{"formula": "gamma'-MoC", "sg": "P63/mmc", "xc": "r2SCANh", "K_0 [GPa]": 364}
{"formula": "AlB2-type vanadium diboride", "sg": "P6/mmm", "expt.": "bulk modulus = 262 GPa (high-pressure X-ray diffraction)", "xc": "B3LYP", "K_0 [GPa]": 292}
{"formula": "bcc barium metal", "expt.": "bulk modulus = 10.3 GPa (300 K)", "xc": "vdW-DF-cx", "K_0 [GPa]": 9}
{"formula": "pyrite iron disulphide", "expt.": "bulk modulus = 141.2 GPa (X-ray diffraction in diamond-anvil cells)", "xc": "HSE06+D3", "K_0 [GPa]": 150}
{"formula": "rhombohedral bismuth(III) telluride", "sg": "R-3m", "expt.": "bulk modulus = 32.5 GPa (alpha, rhombohedral tetradymite)", "xc": "vdW-DF-cx, Reuss's bound, as under hydrostatic pressure", "K_0 [GPa]": 30}
{"formula": "1T-VSe2", "sg": "P-3m1", "expt.": "bulk modulus = 46.5 GPa (1T trigonal, 300 K, high-pressure powder x-ray diffraction)", "xc": "LDA", "K_0 [GPa]": 53}
{"formula": "PdCrO2", "sg": "R-3m", "xc": "r²SCAN", "K_0 [GPa]": 191}
{"formula": "layered LiCoO2", "sg": "R-3m", "expt.": "bulk modulus = 149.2 GPa", "xc": "optB88-vdW", "K_0 [GPa]": 153}
{"formula": "ferroelectric LiNbO3", "sg": "R3c", "expt.": "bulk modulus = 112 GPa", "xc": "revPBE", "K_0 [GPa]": 91}
{"formula": "CeS", "sg": "Fm-3m", "expt.": "bulk modulus = 82 GPa (powder, isothermal, static compression)", "xc": "BLYP", "K_0 [GPa]": 62}
{"formula": "rhenium tetraboride (ReB4)", "sg": "P63/mmc", "xc": "optB86b-vdW", "K_0 [GPa]": 311}
{"formula": "cubic disodium sulfide", "expt.": "bulk modulus = 49.4 GPa (antifluorite, isothermal, literature value used as model input)", "xc": "optB86b-vdW", "K_0 [GPa]": 30}
{"formula": "cubic strontium difluoride", "expt.": "bulk modulus = 71.4 GPa (220 K)", "xc": "SCAN", "K_0 [GPa]": 82}
{"formula": "rock-salt MgS", "sg": "Fm-3m", "expt.": "bulk modulus = 78.9 GPa (powder, high-pressure equation of state)", "xc": "rVV10", "K_0 [GPa]": 74}
{"formula": "indium(III) antimonide (InSb)", "expt.": "bulk modulus = 46.9 GPa (298 K, adiabatic)", "xc": "HSEsol", "K_0 [GPa]": 49}
{"formula": "cubic barium titanium oxide", "expt.": "bulk modulus = 200 GPa (cubic perovskite)", "xc": "PBE+D3", "K_0 [GPa]": 171}
{"formula": "CsCl-type YMg", "expt.": "bulk modulus = 42 GPa (Voigt average from measured stiffnesses)", "xc": "r2SCAN+rVV10", "K_0 [GPa]": 45}
{"formula": "alpha-chromic oxide", "expt.": "bulk modulus = 231 GPa (eskolaite, corundum type, 300 K)", "xc": "vdW-DF2", "K_0 [GPa]": 193}
{"formula": "CsCl-type TmCd", "sg": "Pm-3m", "xc": "B3LYP", "K_0 [GPa]": 60}
{"formula": "A15 V3Ge", "sg": "Pm-3n", "expt.": "bulk modulus = 176.7 GPa (A15, 4 K, adiabatic)", "xc": "rVV10", "K_0 [GPa]": 184}
{"formula": "L12 trinickel aluminide", "expt.": "bulk modulus = 171 GPa", "xc": "optB86b-vdW", "K_0 [GPa]": 192}
{"formula": "copper(I) chromite (CuCrO2)", "sg": "R-3m", "expt.": "bulk modulus = 156.7 GPa (powder, high-pressure X-ray diffraction)", "xc": "optB88-vdW", "K_0 [GPa]": 155}
{"formula": "LiGdF4", "sg": "I41/a", "expt.": "bulk modulus = 76 GPa (Birch-Murnaghan fit)", "xc": "r²SCAN", "K_0 [GPa]": 87}
{"formula": "FeSiO3", "sg": "Pbca", "expt.": "bulk modulus = 101 GPa (ferrosilite (orthorhombic pyroxene), single crystal, 298 K, adiabatic)", "xc": "RPBE", "K_0 [GPa]": 84}